Computed values

## hexagonal NiS, +2% strain applied along the [1-100] axis
GGA-PBE results
computed band gap: 0.0 eV
lab value: unstrained NiS (hexagonal NiAs-type, low-temperature phase, P63/mmc): band gap 0.15 eV (single crystal, optical reflectivity)

## LiNbS3 (R3c, rhombohedral)
GGA-PBE results
heat of formation: -0.9 eV atom⁻¹

## NbVN2 (P3m1, trigonal)
GGA-PBE results
a-axis lattice constant: 2.864 angstrom
lattice constant c: 11.09 angstrom
mass per unit volume: 7.247 g/cm3
mean nearest-neighbor separation: 2.137 angstrom
smallest first-neighbour distance of niobium: 2.191 angstrom
distance from Nb to its farthest first-shell neighbor: 2.241 angstrom

## GaAl7 (P4/mmm)
r²SCAN results
volume: 16 Å3/atom

## AlNbO4 (P-4m2, tetragonal)
r²SCAN results
frequency of the lowest Γ-point optical mode (negative values denote imaginary frequencies): 14.02 1/cm

## wurtzite CdO
GGA-PBEsol results
volume: 16 Å3/atom
lab value: CdO (Fm-3m): volume 12.95 Å³/atom (diffraction)

## HfTi2N3 (P-3m1, trigonal), (11-20) plane strained biaxially by +1.6%
GGA-PBEsol results
volume: 10 Å3/atom

## IrCo (R-3m)
GGA-PBEsol results
total magnetic moment per atom: 0.0 μ_B/atom

## Co3Ni3PdZn (P4mm, tetragonal)
MACE-MPA-0 (machine-learned potential) results
remark: without LO-TO splitting
highest Γ-point phonon frequency: 241 1/cm

## FeSe (Cmme, orthorhombic), +3% strain along the [010] axis, no transverse cell relaxation
LDA results
total magnetic moment per atom: 0.0 μ_B/atom

## Au2AgGe (P-6m2, hexagonal)
PET-OMat-S (machine-learned potential) results
heat of formation: 0.1 eV atom⁻¹

## Mg3InGaO6 (R3m, rhombohedral), -4.5% strain applied along the [0001] axis
GGA-PBEsol results
⟨ε⊥⟩: 1.412 %

## HfTi2NbN4 (P2/m, monoclinic), at 8 GPa
PW91 results
near-Fermi-level density of states (DOS, window half-width ≈ 0.2 eV): 0.417 states/eV per atom

## 4H-Au
LDA results
mass per unit volume: 19.74 g/cm3
mean nearest-neighbor separation: 2.845 angstrom
a-axis lattice constant: 2.845 angstrom
lattice constant c: 9.457 angstrom
average distance from the Au site to its 12 nearest neighbors: 2.862 angstrom
lab value: Au (fcc, Fm-3m): density 19.32 g/cm³ (273 K)

## BaSrRu2O6 (P4/mmm, tetragonal), -1% strain applied along the [110] axis
SevenNet-0 (machine-learned potential) results
strain-induced change in total energy: 0.636 meV atom⁻¹
tension-positive uniaxial stress: -1.546 GPa

## ordered WS1.25Te0.75 (Cm, monoclinic), -3.6% biaxial strain parallel to (100), zero out-of-plane strain
PBE+D3(BJ) results
strain-induced change in total energy: 41.20 meV atom⁻¹
⟨σ∥⟩ (tension positive): -9.869 GPa

## ordered In0.75Ga0.25Se (P3m1, trigonal)
PBE+D3(BJ) results
hole eff. mass (directional harmonic avg.): 0.122 mₑ
modulus of rigidity (Hill average): 14.93 GPa
isotropic Young's modulus in the Voigt–Reuss–Hill (VRH) scheme: 37.90 GPa
elastic constant C11: 67.41 GPa
elastic constant C12: 21.12 GPa

## Ba2TiPbO6 (Amm2, orthorhombic), (001) plane strained biaxially by +3%
r²SCAN results
me*: 0.44 mₑ

## SrTiN2 (P4/nmm, tetragonal)
GW (G0W0 from PBE) results
computed lowest direct band-gap energy E_dir: 1.885 eV
lab value: band gap 1.63 eV (polycrystal, optical absorption edge)

## Sn7Si (P3m1)
MACE-MPA-0+D3(BJ) (machine-learned potential) results
heat of formation: 0.1 eV atom⁻¹

## NaLi2F3 (P2/m, monoclinic), (010) plane strained biaxially by +0.5%
GGA-PBEsol results
volume: 10 Å3/atom

## CoNiCu2 (Pmm2)
GGA-PBEsol results
total magnetic moment per atom: 0.5 μ_B/atom

## CrTiNbN3 (P-3m1), P-3m1 order with 0% unlike pairs
MS2 results
remark: doubtful: it includes the strain energy of another functional's geometry
heat of formation: -1.1 eV atom⁻¹

## Mg2GeCo3O6 (P3m1, trigonal), using the Mg2CdCo3O6 cell parameters
GGA-PBE results
mean nearest-neighbor separation: 2.142 angstrom
average distance from the Ge site to its 6 nearest neighbors: 2.350 angstrom